[RPBE] SiGeO4 in I4_1md, No. 109: electron effective mass = 0.38 mₑ
[rSCAN] palladium, under 6 GPa pressure: average DOS within approximately ±0.2 eV of the Fermi level = 1.953 states/eV per atom, mean magnitude of the group velocity on the Fermi surface = 3.091 10⁵ m/s
[WC] RuNi in P4/mmm, No. 123: average DOS within approximately ±0.2 eV of the Fermi level = 1.290 states/eV per atom, mean magnitude of the group velocity on the Fermi surface = 3.948 10⁵ m/s
[DFT-PBEsol] quicklime: V/N = 13.6 Å3/atom; vs experiment: volume 13.92 Å³/atom (298 K, diffraction)
[PET-OMAD-S (machine-learned potential)] α-Pd3Nb (remark: without LO-TO splitting): highest Γ-point phonon frequency = 202 1/cm
[PET-OMat-S (machine-learned potential)] calcite-type gallium borate in R-3c, No. 167: V/N = 8.9 Å3/atom; vs experiment: volume 8.53 Å³/atom (100 K, diffraction)
[PET-MAD-S 1.6+D3(BJ) (machine-learned potential)] Al2GaBN4 in I-42m, No. 121, +1.6% (100) biaxial strain, out-of-plane dimension fixed: E_strain = 7.618 meV atom⁻¹, mean in-plane stress σ∥ (positive = tensile) = 7.905 GPa
[HSE06@PBE] matlockite (PbFCl): calculated smallest direct gap = 4.523 eV; vs experiment: optical gap 4.59 eV (single crystal, transmission edge)
[WC] fluorite-type In2Au: average DOS within approximately ±0.2 eV of the Fermi level = 0.349 states/eV per atom, mean magnitude of the group velocity on the Fermi surface = 11.36 10⁵ m/s
[SevenNet-0 (machine-learned potential)] cubic lithium sulphide, under biaxial strain of +2.4% in the (111) plane: V/N = 16.3 Å3/atom; vs experiment: unstrained Li2S (Fm-3m): volume 15.62 Å³/atom (diffraction)
[DFT-PBEsol] Zn2STe in P3m1, No. 156: compression modulus = 61 GPa
[PET-OMAD-S (machine-learned potential)] BGaP2 in P-4m2: compression modulus = 115 GPa
[DFT-PBEsol] ZnPbSe2 in P-4m2, No. 115: electron effective mass = 0.28 mₑ
[SCAN] alpha-magnesium hydride, -0.5% uniaxial strain parallel to [110]: calculated smallest direct gap = 5.214 eV
[DFT-PBE] GeSiC2 in P-4m2 (remark: without LO-TO splitting): highest Γ-point phonon frequency = 761 1/cm
[DFT-PBEsol] gallium antimonide: V/N = 28.5 Å3/atom
[PW91] NbTaZr2N4 in P-6m2, No. 187: E_form = -1.41 eV/atom
[GW (G0W0@PBE)] tetragonal PbTiO3 in P4mm: calculated VBM–CBM gap = 3.24 eV
[DFT-PBEsol] CdSnS2 in P-6m2: min. optical phonon freq. at Γ (imag. as negative) = 65.81 1/cm
[DFT-HSE06] half-Heusler NiTiSi: calculated VBM–CBM gap = 1.05 eV
[DFT (LDA)] TiCu2Al in Fm-3m, at 4 GPa: average DOS within approximately ±0.2 eV of the Fermi level = 0.410 states/eV per atom, mean magnitude of the group velocity on the Fermi surface = 5.038 10⁵ m/s
[DFT-PBEsol] rock-salt lanthanum monotelluride in Fm-3m, No. 225, under biaxial strain of -1.5% in the (111) plane (remark: without LO-TO splitting): highest Γ-point phonon frequency = 160 1/cm
[DFT-PBE] A15 V3Sb in Pm-3n, No. 223 (remark: doubtful): average DOS within approximately ±0.2 eV of the Fermi level = 0.603 states/eV per atom
[DFT-PBEsol] rhombohedral aluminium carbide in R-3m, No. 166, under biaxial strain of +0.5% in the (0001) plane: modulus of rigidity (Hill average) = 112.7 GPa, modulus of elasticity (Hill average) = 273.8 GPa, single-crystal elastic constant C11 = 318.6 GPa, single-crystal elastic constant C12 = 112.9 GPa, single-crystal elastic constant C13 = 52.71 GPa